Experimentally, unstrained InP (F-43m) has a volume of 25.27 Å³/atom (diffraction).
Q: What does PET-OMat-S+D3(BJ) (machine-learned potential) give for zinc-blende indium(III) phosphide in F-43m (biaxial ε<sub>∥</sub> = +1.5%, (001) plane)?
A: The cell volume per atom is 25.9 A^3/atom.

Task: estimate the MS2 result for rock-salt strontium telluride.
Answer: cell volume per atom 37.5 A^3/atom

In experiments on unstrained AlSb (F-43m), the volume is 28.86 Å³/atom (diffraction).
Task: estimate the PET-OMat-S (machine-learned potential) result for AlSb in F-43m (-1.5% uniaxial strain along [001]).
Answer: cell volume per atom 30.1 A^3/atom

In the lab, La2O3 (Ia-3) at ambient pressure shows a volume of 18.62 Å³/atom (diffraction).
Q: What does PET-OMAD-S (machine-learned potential) give for hexagonal lanthanum(III) oxide in P-3m1 (pressurized to 4 GPa) (remark: doubtful: it relaxed to a cell whose proportions differ from the given one's by over 8%)?
A: The cell volume per atom is 15.3 A^3/atom.

Task: estimate the PW91 result for ordered Zr<sub>0.25</sub>Hf<sub>0.75</sub>N in Pm-3m.
Answer: cell volume per atom 11.8 A^3/atom

Task: estimate the DFT-LDA result for B2 CaPd.
Answer: cell volume per atom 19.7 A^3/atom

Q: What does DFT (PBEsol) give for PbMg<sub>3</sub>Se<sub>4</sub> in P-43m?
A: The cell volume per atom is 29.1 A^3/atom.

In experiments on YPt3 (Pm-3m), the volume is 16.84 Å³/atom (diffraction).
Q: What does rev-vdW-DF2 give for L12 YPt3 in Pm-3m?
A: The cell volume per atom is 17.1 A^3/atom.

As measured, RbCl (Fm-3m) at ambient pressure has a volume of 35.63 Å³/atom (diffraction).
Task: estimate the PBE+D3(BJ) result for B1 rubidium chloride (pressurized to 1 GPa).
Answer: cell volume per atom 34.5 A^3/atom

As measured, ZrH2 (I4/mmm) has a volume of 9.13 Å³/atom (diffraction).
Q: What does PET-OMat-S (machine-learned potential) give for epsilon-ZrH2 in I4/mmm?
A: The cell volume per atom is 9.2 A^3/atom.

Q: What does PET-OMAD-S (machine-learned potential) give for MgGeN<sub>2</sub> (magnesium germanium nitride) in P3m1 (biaxial ε<sub>∥</sub> = -1.5%, (0001) plane)?
A: The cell volume per atom is 11.7 A^3/atom.

Task: estimate the DFT (PBE) result for Rh<sub>2</sub>Sr in Fd-3m.
Answer: cell volume per atom 19.4 A^3/atom

Q: What does DFT (PBEsol) give for Ti3NbC4 in Pm-3m?
A: The cell volume per atom is 10.2 A^3/atom.

Q: What does DFT (PBE) give for Heusler LiPd2Ge in Fm-3m?
A: The cell volume per atom is 14.3 A^3/atom.

As measured, RbF (Fm-3m) has a volume of 22.43 Å³/atom (diffraction).
Q: What does DFT (PBEsol) give for rock-salt rubidium fluoride?
A: The cell volume per atom is 22.1 A^3/atom.

Q: What does SevenNet-0 (machine-learned potential) give for ZrTi2C3 in P-3m1?
A: The cell volume per atom is 11.2 A^3/atom.

Experiment gives SnAgSc (P-62m) a volume of 20.94 Å³/atom (293 K, diffraction).
Q: What does rSCAN give for SnAgSc in F-43m?
A: The cell volume per atom is 22.7 A^3/atom.

Task: estimate the PET-OMAD-S (machine-learned potential) result for A15 Ta<sub>3</sub>Si.
Answer: cell volume per atom 16.3 A^3/atom

In the lab, unstrained TaN (P-6m2) shows a volume of 10.78 Å³/atom (diffraction).
Task: estimate the DFT (PBE) result for θ-TaN in P-6m2 (+0.75% uniaxial strain along [1-100]).
Answer: cell volume per atom 11.0 A^3/atom

Experimentally, BaF2 (Fm-3m) at ambient pressure has a volume of 19.86 Å³/atom (diffraction).
Task: estimate the PET-OMAD-S (machine-learned potential) result for cubic barium fluoride (pressurized to 10 GPa).
Answer: cell volume per atom 17.2 A^3/atom

As measured, unstrained CdS (F-43m) has a volume of 24.81 Å³/atom (diffraction).
Q: What does Stillinger-Weber (force field) give for zinc-blende CdS in F-43m (-1.5% biaxial strain in the (111) plane)?
A: The cell volume per atom is 24.3 A^3/atom.

As measured, unstrained MgO (Fm-3m) has a volume of 9.35 Å³/atom (300 K, diffraction).
Q: What does DFT (PBEsol) give for MgO in Fm-3m (+0.8% uniaxial strain along [001])?
A: The cell volume per atom is 9.4 A^3/atom.

Experiment gives MgB2 (P6/mmm) a volume of 9.68 Å³/atom (diffraction).
Task: estimate the DFT (PBEsol) result for AlB2-type magnesium diboride.
Answer: cell volume per atom 9.5 A^3/atom

When MoMgN2 (P63/mmc) is measured, the volume is 9.68 Å³/atom (298 K, diffraction).
Q: What does DFT (PBEsol) give for MoMgN<sub>2</sub> in P6<sub>3</sub>/mmc?
A: The cell volume per atom is 9.6 A^3/atom.